Computed values

* GeS, sheet, +1.5% biaxial strain in its plane: GGA-PBE (remark: doubtful: it relaxed to a cell whose proportions differ from the given one's by over 8%; without LO-TO splitting) highest-frequency Γ mode without LO–TO splitting 340 1/cm
* GeSi2 (Imm2), at 1 GPa: GGA-PBEsol (remark: without LO-TO splitting) highest-frequency Γ mode without LO–TO splitting 486 1/cm
* trigonal ordered In0.5Al0.5Sb (No. 156), at the lattice parameters of InGaSb2: PET-OMat-S (machine-learned potential) (remark: without LO-TO splitting) highest-frequency Γ mode without LO–TO splitting 289 1/cm
* MoP2 (P63/mmc): GGA-PBE (remark: without LO-TO splitting) highest-frequency Γ mode without LO–TO splitting 563 1/cm
* rocksalt lead selenide (No. 225): GGA-PBE (remark: without LO-TO splitting) highest-frequency Γ mode without LO–TO splitting 33 1/cm; vs experimental value: zone-centre TO phonon = 44 cm⁻¹ (NaCl type, 77 K)
* alpha-gallium, +1.2% biaxial strain parallel to (100): GGA-PBEsol (remark: without LO-TO splitting) highest-frequency Γ mode without LO–TO splitting 229 1/cm; vs experimental value: unstrained Ga (Cmce): highest zone-centre phonon = 246 cm⁻¹ (Raman scattering)
* trigonal MoSiC2 (No. 156): GGA-PBEsol (remark: without LO-TO splitting) highest-frequency Γ mode without LO–TO splitting 777 1/cm
* orthorhombic YSc2N3 (yttrium scandium nitride) (No. 63), -2.25% strain applied along the [010] axis: PET-OMat-S (machine-learned potential) (remark: without LO-TO splitting) highest-frequency Γ mode without LO–TO splitting 600 1/cm
* tetragonal Hf-Au compound Hf2Au (No. 139): PET-OMat-S (machine-learned potential) (remark: without LO-TO splitting) highest-frequency Γ mode without LO–TO splitting 163 1/cm
* rhombohedral copper gallium sulfide (No. 166): SevenNet-l3i5 (machine-learned potential) (remark: without LO-TO splitting) highest-frequency Γ mode without LO–TO splitting 220 1/cm; vs experimental value: CuGaS2 (chalcopyrite, I-42d): highest zone-centre phonon = 372 cm⁻¹ (Raman spectroscopy)
* tetragonal ordered AlAs0.4Sb0.6 (No. 119), +0.5% biaxial strain parallel to (001): GGA-PBEsol (remark: without LO-TO splitting) highest-frequency Γ mode without LO–TO splitting 349 1/cm
* TiGeO4 (Cmmm): MACE-MPA-0 (machine-learned potential) (remark: without LO-TO splitting) highest-frequency Γ mode without LO–TO splitting 773 1/cm
* tetragonal RuNbO4 (ruthenium niobium oxide) (No. 119): SevenNet-l3i5 (machine-learned potential) (remark: without LO-TO splitting) highest-frequency Γ mode without LO–TO splitting 508 1/cm
* ScTeCl, sheet, +3.6% uniaxial strain in its plane, at right angles to a shortest lattice vector: r²SCAN (remark: without LO-TO splitting) highest-frequency Γ mode without LO–TO splitting 452 1/cm
* coesite (silica), -1.5% biaxial strain parallel to (001): non-SCC DFTB (tight binding) (remark: without LO-TO splitting) highest-frequency Γ mode without LO–TO splitting 1285 1/cm; vs experimental value: unstrained SiO2 (P42/mnm): highest zone-centre phonon = 966.2 cm⁻¹ (Raman)
* hexagonal ordered InGa0.5Al0.5O3 (No. 187), at 3 GPa: SevenNet-l3i5 (machine-learned potential) (remark: without LO-TO splitting) highest-frequency Γ mode without LO–TO splitting 691 1/cm
* TeSe5 (P1), -1% uniaxial strain along [001]: GGA-PBEsol (remark: without LO-TO splitting) highest-frequency Γ mode without LO–TO splitting 206 1/cm
* orthorhombic Ga2AlN2Sb (No. 44): PET-MAD-S 1.6 (machine-learned potential) (remark: doubtful: it relaxed to a cell whose proportions differ from the given one's by over 8%; without LO-TO splitting) highest-frequency Γ mode without LO–TO splitting 751 1/cm
* tetragonal ordered SnZr0.5Ti0.5O2S (No. 107): LDA (remark: without LO-TO splitting) highest-frequency Γ mode without LO–TO splitting 723 1/cm
* 2H-aluminum phosphide: GGA-PBE (remark: without LO-TO splitting) highest-frequency Γ mode without LO–TO splitting 426 1/cm
* 3R-molybdenum diselenide, +1.5% biaxial strain parallel to (0001), zero out-of-plane strain: GFN1-xTB (tight binding) (remark: doubtful: it relaxed to a cell whose proportions differ from the given one's by over 8%; without LO-TO splitting) highest-frequency Γ mode without LO–TO splitting 284 1/cm; vs experimental value: MoSe2 (bilayer, P63/mmc): highest zone-centre phonon = 354 cm⁻¹ (few layers, 2 layers, 4 K, near-resonant Raman)
* tetragonal ordered InP0.2As0.8 (No. 119): PET-MAD-S 1.6 (machine-learned potential) (remark: without LO-TO splitting) highest-frequency Γ mode without LO–TO splitting 301 1/cm
* tetragonal ordered Hf0.5Zr0.5Se2 (No. 119), -1.5% strain applied along the [001] axis: GGA-PBE (remark: without LO-TO splitting) highest-frequency Γ mode without LO–TO splitting 203 1/cm
* hexagonal WSnSe4 (tungsten tin selenide) (No. 187): LDA (remark: without LO-TO splitting) highest-frequency Γ mode without LO–TO splitting 280 1/cm
* K2PbCuI6 (Fm-3m): SevenNet-0 (machine-learned potential) (remark: without LO-TO splitting) highest-frequency Γ mode without LO–TO splitting 115 1/cm
* tetragonal LiAgCl2 (lithium silver chloride) (No. 123): PET-MAD-S 1.6 (machine-learned potential) (remark: without LO-TO splitting) highest-frequency Γ mode without LO–TO splitting 207 1/cm
* rocksalt indium nitride, +1.5% biaxial strain parallel to (001), zero out-of-plane strain: GGA-PBEsol (remark: without LO-TO splitting) highest-frequency Γ mode without LO–TO splitting 284 1/cm; vs experimental value: InN (F-43m): highest zone-centre phonon = 457 cm⁻¹ (film, Raman scattering)
* hcp La (P63/mmc): MACE-MPA-0 (machine-learned potential) (remark: without LO-TO splitting) highest-frequency Γ mode without LO–TO splitting 61 1/cm
* 3R-MoTe2 (R3m): LDA (remark: without LO-TO splitting) highest-frequency Γ mode without LO–TO splitting 288 1/cm; vs experimental value: MoTe2 (P63/mmc): highest zone-centre phonon = 290 cm⁻¹ (micro-Raman)
* galena (lead sulfide) (No. 225), +2.4% [001] uniaxial strain, lateral dimensions fixed: PET-OMat-S (machine-learned potential) (remark: without LO-TO splitting) highest-frequency Γ mode without LO–TO splitting 35 1/cm; vs experimental value: unstrained PbS (Fm-3m): highest zone-centre phonon = 65 cm⁻¹ (at 300 K)
* cubic Ta-Mo compound TaMo3 (No. 221): GGA-PBE (remark: without LO-TO splitting) highest-frequency Γ mode without LO–TO splitting 214 1/cm
* trigonal ordered Mg0.25Zn0.75O (No. 156): GGA-PBE (remark: without LO-TO splitting) highest-frequency Γ mode without LO–TO splitting 571 1/cm